Calculated properties

As measured, Al2Ca3O6 (Pm-3m) has a volume of 13.43 Å³/atom (diffraction). Al2Ca3O6 in #139 was studied in MACE-MPA-0+D3(BJ) (machine-learned potential), where its volume equals 12 A^3/atom.

Mn2Na3SbO6 in #12 was studied in hybrid DFT (HSE06) (remark: doubtful: two programs disagree under PBEsol), where its computed VBM–CBM gap equals 2.7 eV.

Au2MgSiSe4 in #121 was studied in PET-OMAD-S (machine-learned potential), where its formation energy from the elements equals -0.3 eV atom⁻¹.

PdNiK4S4 in #12 was studied in GW (G0W0@r²SCAN), where its computed lowest direct band-gap energy E_dir equals 2.231 eV.

Within DFT (PBEsol), YSc2InAs in P4/mmm is found to have an electronic density of states near the Fermi level (within about 0.2 eV) of 0.500 states/eV per atom.

Within DFT-LDA, CH4N2O in #18 (at p = 2 GPa) is found to have an average electron effective mass of 1.74 m_0.

Within HSE06+D3, As2SSe2 in #166 (+2.4% uniaxial strain parallel to [11-20]) is found to have a unit-cell parameter c of 27.61 Å, a volumetric mass density of 5.106 g/cm3, a nearest-neighbor distance averaged over all atoms of 2.598 Å, a shortest Se–X distance (X in the first shell) of 2.576 Å, a distance from Se to its farthest first-shell neighbor of 2.600 Å and a mean strain normal to the load axis of -0.668 %.

LuY3La2O9 in #156 was studied in SevenNet-l3i5 (machine-learned potential), where its lowest optical phonon frequency at Γ (imaginary shown as negative) equals 47.59 cm-1.

Sn2NiCu4Ag in #6 (+2% equibiaxial strain in (010)) was studied in DFT (r2SCAN), where its distance from Ag to its farthest first-shell neighbor equals 2.981 Å and its strain along the (010) plane normal equals -1.842 %.

Within DFT (r2SCAN), IrRbSbO6 in #149 is found to have a maximum atom-resolved spin moment of 1.519 μB.

Within SOGGA11, Sc6TeO12 in R-3 (remark: doubtful) is found to have an average electron effective mass of 2.34 m_0.

full-Heusler GaCo2Hf was studied in SCAN+rVV10, where its electronic density of states near the Fermi level (within about 0.4 eV) equals 0.427 states/eV per atom, its spin polarization near EF equals 40.98 % and its maximum atom-resolved spin moment equals 0.760 μB.

NbMo6 in R-3m (+2.4% biaxial strain in the (0001) plane) was studied in DFT (PBEsol), where its volume equals 16 A^3/atom.

Within MACE-MPA-0 (machine-learned potential), Sc4IrCoAu2 in R-3m is found to have a volume of 18 A^3/atom.

Within MS1, Cd4SeSTe2 in #82 (remark: doubtful: it includes the strain energy of another functional's geometry) is found to have a formation energy from the elements of -0.5 eV atom⁻¹.

Within r²SCAN+SOC, Au4Ge in #125 is found to have an electronic density of states near the Fermi level (within about 0.2 eV) of 0.228 states/eV per atom.

Sn2TiSc3N2 in #156 (-0.8% equibiaxial strain in (0001)) was studied in SevenNet-l3i5 (machine-learned potential), where its strain energy equals 1.402 meV per atom and its mean biaxial stress (tension positive) equals -1.711 GPa.

C2H2N2S2 in #61 (at p = 4.5 GPa) was studied in rVV10 (remark: doubtful: the cells may differ in a second way, such as a distortion that only some of them made, so their differences needn't come from the stated change; without LO-TO splitting), where its highest Γ-point phonon frequency equals 3144 cm-1.

Fe2Co in P-3m1 (-2.4% biaxial strain in the (0001) plane) was studied in DFT (PBEsol), where its volume equals 11 A^3/atom.

Within WC, Cu2GaYO2Se2 in #99 (remark: doubtful: it includes the strain energy of another functional's geometry) is found to have a formation energy from the elements of -1.3 eV atom⁻¹.

Within hybrid DFT (HSE06), SnInSb in #216 is found to have a computed VBM–CBM gap of 0.0 eV.

Within vdW-DF2, Al3Cu3Ru in #160 is found to have a volume of 15 A^3/atom.

NbCaSr2O6 in #12 was studied in DFT (PBEsol), where its electronic density of states near the Fermi level (within about 0.2 eV) equals 1.115 states/eV per atom.

Within DFT (r2SCAN), Ga3Cu in #65 (remark: doubtful: it relaxed to a cell whose proportions differ from the given one's by over 8%) is found to have a volume of 16 A^3/atom.